{"compound": "rhombohedral MoTi4", "space_group": "R-3m", "method": "SCAN+rVV10", "volume [Å³ per atom]": 16}
{"compound": "trigonal V4Mg2CN", "space_group": "P-3m1", "method": "PBEsol+DMFT", "computed band gap [eV]": 0.0}
{"compound": "tetragonal InCu2Pd", "space_group": "P4/mmm", "method": "r2SCAN meta-GGA", "formation energy [eV per atom]": -0.2}
{"compound": "Co2NiSn4", "space_group": "R-3m", "system": "on the lattice of Co2AgSn4", "method": "HSE06 hybrid DFT", "density of states within about 0.2 eV of the Fermi level [states/eV per atom]": 0.469}
{"compound": "hexagonal hafnium monosilicide", "space_group": "P63/mmc", "method": "DFT (PBEsol)", "volume [Å³ per atom]": 23, "measured": "HfSi (Pnma): volume 16.97 Å³/atom (diffraction)"}
{"compound": "L12 Pt3Fe", "space_group": "Pm-3m", "system": "+0.8% biaxial strain in the (001) plane", "method": "r2SCAN meta-GGA", "remark": "not the ground state", "magnetic moment [μB per atom]": 1.2, "measured": "unstrained Fe0.25Pt0.75 (alloy, Fm-3m): saturation moment per atom 0.94 μB (4.2 K, magnetization)"}
{"compound": "tetragonal SnHgNa2Se4", "space_group": "I-4", "method": "DFT (PBEsol)", "electron effective mass [electron masses]": 0.19}
{"compound": "tetragonal SnCaBeSiP4", "space_group": "I-4", "method": "PBEsol+D3(BJ)", "electron effective mass [electron masses]": 0.32}
{"compound": "cubic PtV3N", "space_group": "Pm-3m", "method": "HSE06 hybrid DFT", "density of states within about 0.2 eV of the Fermi level [states/eV per atom]": 0.723, "shear modulus (Hill average) [GPa]": 106.8, "Young's modulus (Hill average) [GPa]": 285.0, "elastic constant C11 [GPa]": 419.3, "elastic constant C12 [GPa]": 220.2, "elastic constant C44 [GPa]": 112.0}
{"compound": "monoclinic TiAg4Te3S", "space_group": "Cm", "method": "r2SCAN meta-GGA", "remark": "without LO-TO splitting", "highest zone-center phonon [cm⁻¹]": 371}
{"compound": "tetragonal Al4AsSe3", "space_group": "I4/mmm", "method": "HISS", "volume [Å³ per atom]": 19}
{"compound": "TiNbMoIr", "space_group": "F-43m", "method": "AM05", "density of states within about 0.2 eV of the Fermi level [states/eV per atom]": 0.394, "mean Fermi velocity [10⁵ m/s]": 3.950}